Cs2LiInCl6 (space group P4/mmm), ε_biax = -0.8% in the (001) plane by HSE06@PBE -> calculated band gap 2.24 eV
GeSi2O6 (space group C2), ε_biax = +2% in the (001) plane, all other strains zero by DFT-PBEsol -> calculated band gap 4.60 eV
YSc2In3N6 (space group Imm2) by DFT-HSE06 -> calculated band gap 1.58 eV
HfTiSe4 (space group P-3m1) by r2SCAN+rVV10 -> calculated band gap 0.00 eV
WReSe4, 2D slab, biaxial in-plane strain ε = +3.6% by DFT-PBEsol -> calculated band gap 0.00 eV
Pb2NbSnO6 (space group I4mm) by DFT-PBEsol -> calculated band gap 0.00 eV
SiGe (space group P3m1), ε_biax = +1.2% in the (0001) plane by B3PW91 -> calculated band gap 1.47 eV; vs observed: Si0.5Ge0.5 (alloy, amorphous): optical gap = 1.45 eV (film, hydrogenated a-Si,Ge:H, about 50 at.% Ge, glow discharge, Tauc plot)
ZnO (space group P42/mnm) by HSE06@PBE -> calculated band gap 2.55 eV; vs observed: ZnO (phase not stated): band gap = 3.44 eV (direct, extrapolated to 0 K)
InSnTe2 (space group P4/mmm), ε_biax = +1% in the (001) plane by DFT-r2SCAN -> calculated band gap 0.00 eV
PtIn2 (space group I4/mcm), on the lattice of PtTl2 by DFT (LDA) -> calculated band gap 0.00 eV
zinc blende ZnS (space group F-43m) by GW (G0W0 from LDA) -> calculated band gap 3.19 eV; vs observed: band gap = 3.67 eV (cubic, 298 K)
Ba5P4 (space group Pnma), uniaxial strain ε = +1.6% along [001] by B3LYP -> calculated band gap 2.26 eV
Sc2PbS4 (space group Pnma), uniaxial strain ε = +2% along [001] by mBJ -> calculated band gap 2.23 eV
TaCrC2 (space group P-6m2) by r2SCAN+rVV10 -> calculated band gap 0.00 eV
InScAl2O6 (space group P21/c) by PBE0+D3(BJ) -> calculated band gap 4.99 eV
Ge2SnSiO8 (space group Pm), ε_biax = +1% in the (001) plane by revTPSS -> calculated band gap 1.80 eV
Sr2ScNbO6 (space group I4/m) by mBJ -> calculated band gap 3.88 eV
rock salt MgO, uniaxial [111] strain of +3%, laterally clamped by DFT-PBEsol -> calculated band gap 4.28 eV; vs observed: unstrained MgO (rock-salt, Fm-3m): band gap = 7.8 eV (approximate)
Gd2Au2GaP (space group P-6m2), at 8 GPa by vdW-DF-cx+U -> calculated band gap 0.00 eV
HfZrNi2Si4 (space group Pm), ε_biax = +1.5% in the (001) plane by DFT-PBE -> calculated band gap 0.00 eV
ZrSiGe2O8 (space group P-1) by HSE06@PBE -> calculated band gap 3.84 eV
TiWS3Te (space group P3m1) by DFT-PBE -> calculated band gap 0.00 eV
BiSb3SeTe5 (space group Cm) by HSE06@PBE (remark: doubtful: the step to a band edge, which was taken from another method's bands, may not hold here) -> calculated band gap 0.32 eV
CdZnSe2 (space group P63mc), ε_biax = +3% in the (0001) plane by DFT-r2SCAN -> calculated band gap 1.21 eV; vs observed: unstrained CdZnSe2 (alloy, F-43m): band gap = 2.1 eV (experimental value quoted from Adachi's 2009 compilation)